Calculated properties

crystal  symmetry  system  theory  result  expt.
β-ZnPd  P4/mmm  -  DFT-PBEsol  lattice constant a 2.867 Å; lattice constant c 3.342 Å; density 10.39 g/cm³; mean distance to the nearest neighbour 2.627 Å  a = 2.899, c = 3.346 Å (diffraction)
CdCl2-type NiCl2  R-3m  -3% biaxial strain in the (0001) plane  PBE+D3(BJ)  lattice constant a 3.345 Å; lattice constant c 17.43 Å; density 3.823 g/cm³; mean distance to the nearest neighbour 2.359 Å; shortest distance from Ni to its first shell of neighbours 2.359 Å; longest distance from Ni to its first shell of neighbours 2.359 Å  unstrained NiCl2 (R-3m): a = 3.478, c = 17.41 Å; unstrained NiCl2 (hexagonal, R-3m): density 3.51 g/cm³
HfVO4  Cmmm  at 2 GPa  DFT-PBEsol  lattice constant a 6.506 Å; lattice constant b 6.567 Å; lattice constant c 3.075 Å; density 7.418 g/cm³; mean distance to the nearest neighbour 1.945 Å; shortest distance from Hf to its first shell of neighbours 2.046 Å  -
VSi  Cmmm  -  DFT-PBE  lattice constant a 3.288 Å; lattice constant b 4.260 Å; lattice constant c 3.736 Å; density 5.015 g/cm³; mean distance to the nearest neighbour 2.488 Å; shortest distance from V to another atom 2.488 Å  -
YbC6  P63/mmc  -  DFT-PBEsol  lattice constant a 4.324 Å; lattice constant c 8.722 Å; density 5.764 g/cm³; mean distance to the nearest neighbour 1.609 Å  a = 4.32, c = 9.147 Å (first-stage intercalation compound, hexagonal, diffraction)
Mn4Nd3LaO12  Pm  -  PBE+U  lattice constant a 5.500 Å; lattice constant b 7.676 Å; lattice constant c 5.936 Å; β of the conventional cell 90.00 °  -
NaCuHfSe3  Pnma  -  DFT-PBEsol  lattice constant a 13.46 Å; lattice constant b 3.795 Å; lattice constant c 10.15 Å; density 6.430 g/cm³; mean distance to the nearest neighbour 2.593 Å; shortest distance from Se to its first shell of neighbours 2.420 Å  a = 13.46, b = 3.828, c = 10.247 Å (diffraction, on the paper's own axes)
L11 NiCu  R-3m  +1.5% uniaxial strain along [0001]  DFT-PBEsol  lattice constant a 2.465 Å; lattice constant c 12.38 Å; density 9.346 g/cm³; mean distance to the nearest neighbour 2.465 Å; shortest distance from Ni to its first shell of neighbours 2.465 Å; longest distance from Ni to its first shell of neighbours 2.507 Å  -
GeBi2Sb2Te7  P-3m1  +1% biaxial strain in the (0001) plane  rev-vdW-DF2  lattice constant a 4.391 Å; lattice constant c 23.52 Å; density 6.882 g/cm³; mean distance to the nearest neighbour 3.066 Å; shortest distance from Te to its first shell of neighbours 3.024 Å; longest distance from Te to its first shell of neighbours 3.275 Å  -
ZrHfSi2O8  I-4m2  -  DFT-PBEsol  lattice constant a 6.599 Å; lattice constant c 5.971 Å; density 5.796 g/cm³; mean distance to the nearest neighbour 1.712 Å  -
V4CN3  P3m1  -1.5% axial strain in the [11-20] direction  DFT-r2SCAN  lattice constant a 3.041 Å; lattice constant c 10.86 Å; density 4.974 g/cm³; mean distance to the nearest neighbour 1.884 Å; shortest distance from N to its first shell of neighbours 1.862 Å; longest distance from N to its first shell of neighbours 1.944 Å  -
AlScYN3  Imm2  -  DFT-PBEsol  lattice constant a 3.142 Å; lattice constant b 4.630 Å; lattice constant c 9.442 Å; density 4.905 g/cm³; mean distance to the nearest neighbour 2.153 Å; shortest distance from Y to its first shell of neighbours 2.297 Å  -